Computed values

Al9Sb7Te3 (Imm2, No. 44) was studied in r2SCAN+rVV10, where its density equals 4.15 g/cm³, its energy above competing phases equals 28 meV/atom and its cohesive energy equals 3.48 eV/atom. Within r2SCAN+rVV10, Zr2Co2SnTe (R3m) is found to have a lattice thermal conductivity along a at 300 K by the Boltzmann equation in r2SCAN of 16.53 W/(m K), a lattice thermal conductivity along b at 300 K by the Boltzmann equation in r2SCAN of 16.53 W/(m K), a lattice thermal conductivity along c at 300 K by the Boltzmann equation in r2SCAN of 17.32 W/(m K), a free path beyond which half of the heat is carried at 300 K by the Boltzmann equation in r2SCAN of 43.2 nm, a mean lattice thermal conductivity with one isotope of each element at 300 K by the Boltzmann equation in r2SCAN of 17.78 W/(m K) and a share of the heat-carrying phonons' scattering that is by four-phonon collisions at 300 K by the Boltzmann equation in r2SCAN of 4.1 %. Within DFT (r2SCAN), the (1 1 2) face of AlGe2As (I-42d, No. 122) is found to have a surface energy of 0.77 J/m². KZnInTe3 (P41212, No. 92) (temperature: 300) was studied in Boltzmann equation in PET-MAD, on a structure that the potential relaxed and DFT didn't, where its mean lattice thermal conductivity at 300 K by the Boltzmann equation in a learned potential equals 0.69 W/(m K), its lattice thermal conductivity in its best direction at 300 K by the Boltzmann equation in a learned potential equals 1.18 W/(m K), its lattice thermal conductivity in its worst direction at 300 K by the Boltzmann equation in a learned potential equals 0.45 W/(m K), its ratio of the best direction's lattice thermal conductivity to the worst's at 300 K by the Boltzmann equation in a learned potential equals 2.65, its mean lattice thermal conductivity with one isotope of each element at 300 K by the Boltzmann equation in a learned potential equals 0.70 W/(m K) and its mean width of the phonons, as a share of their frequency, at 300 K by the Boltzmann equation in a learned potential equals 2.99 %. Sc2HfS4 (C2/m) was studied in r2SCAN+rVV10, where its volume equals 19.4 Å³ per atom. Within r2SCANh, pre-perovskite PbTiO3 is found to have a theoretical band gap of 3.39 eV. In experiments on TiO2 (phase not stated), the thermal conductivity is 8.79 W/(m K) (in the basal plane, 317 K). TiO2 (C2/m, No. 12) (temperature: 300) was studied in DFT (r2SCAN), where its lattice thermal conductivity in its best direction at 300 K by the Boltzmann equation in r2SCAN equals 10.19 W/(m K), its mean lattice thermal conductivity with one isotope of each element at 300 K by the Boltzmann equation in r2SCAN equals 7.02 W/(m K), its share of the heat-carrying phonons' scattering that is by four-phonon collisions at 300 K by the Boltzmann equation in r2SCAN equals 7.4 %, its free path beyond which half of the heat is carried at 300 K by the Boltzmann equation in r2SCAN equals 48.2 nm, its lattice thermal conductivity along a at 300 K by the Boltzmann equation in r2SCAN equals 2.56 W/(m K) and its lattice thermal conductivity along b at 300 K by the Boltzmann equation in r2SCAN equals 10.19 W/(m K). Within r2SCAN+rVV10, BaGa2Te4 (P4/nbm, No. 125) is found to have an energy of formation of -0.93 eV per atom. Within DFT (r2SCAN), the (4 1 1) face of Sr4TiTa3O12 (Im-3m, No. 229) is found to have a surface energy of 1.31 J/m². The (2 2 1) face of Ca3AlN (Pm-3m, No. 221) was studied in DFT (r2SCAN), where its surface energy equals 0.73 J/m². When Sr2GaNbO6 (I4/m) is measured, the band gap is 3.8 eV (powder, diffuse reflectance). Within QSGW with the vertex, Sr2GaNbO6 (Fm-3m, No. 225) is found to have a band gap by QSGW with the vertex of 6.06 eV and a least direct gap by QSGW with the vertex of 6.06 eV. Experimentally, FeSi2 (P4/mmm) has a volume of 12.88 Å³/atom (diffraction). Within DFT (r2SCAN), FeSi2 (P4/mmm) is found to have a volume of 12.2 Å³ per atom. Within r2SCAN+U, ludwigite-type Cu2FeO2(BO3) is found to have a bulk modulus of 148 GPa. Zr2O3S (Pcca) was studied in DFT (r2SCAN), where its volume equals 12.4 Å³ per atom. Rb2Te2 (P63/mmc, No. 194) was studied in r2SCAN+rVV10, where its density equals 3.91 g/cm³, its energy above competing phases equals 31 meV/atom and its cohesive energy equals 2.67 eV/atom. Within DFT (r2SCAN), C14 ScOs2 is found to have a spin polarisation of the current, negative for the minority spin of 0.00 %. Ti4ZnB6 (Cmmm, No. 65) was studied in DFT (r2SCAN), where its density equals 5.02 g/cm³, its energy above competing phases equals 15 meV/atom, its cohesive energy equals 6.16 eV/atom and its states at Fermi level equals 0.21 per eV per atom. Within r2SCANh, CsPbBi (C2221, No. 20) is found to have an energy of formation of -0.45 eV per atom. Within hybrid DFT (HSE06), SrPtO3 (Cmcm, No. 63) (temperature: 300) is found to have a lattice thermal conductivity in its best direction at 300 K by the Boltzmann equation in HSE06 of 50.05 W/(m K), a mean lattice thermal conductivity with one isotope of each element at 300 K by the Boltzmann equation in HSE06 of 28.93 W/(m K), a share of the heat-carrying phonons' scattering that is by four-phonon collisions at 300 K by the Boltzmann equation in HSE06 of 5.1 %, a free path beyond which half of the heat is carried at 300 K by the Boltzmann equation in HSE06 of 50.3 nm, a lattice thermal conductivity along a at 300 K by the Boltzmann equation in HSE06 of 50.05 W/(m K) and a lattice thermal conductivity along b at 300 K by the Boltzmann equation in HSE06 of 12.79 W/(m K). cristobalite-type PON (I212121, No. 24) was studied in hybrid DFT (HSE06), where its theoretical least direct gap equals 7.25 eV. Within Meep, on r2SCAN+U with the gap of HSE06, β-V2O5 (P21/m, No. 11) is found to have a wire-grid extinction ratio at 248 nm of 42.4 dB and a wire-grid transmittance at 248 nm of 40 %. Within Meep, on r2SCAN+rVV10, OsTe3 (Pnnm, No. 58) is found to have a wire-grid extinction ratio at 365 nm of 36.8 dB and a wire-grid transmittance at 365 nm of 63 %. Ca3As2O6 (R-3, No. 148) was studied in DFT (r2SCAN), where its lattice thermal conductivity in r2SCAN at 300 K in the best direction equals 4.51 W/(m K). Sn7GeO16 (Immm, No. 71) was studied in G0W0 with spin-orbit coupling, where its theoretical band gap equals 3.33 eV.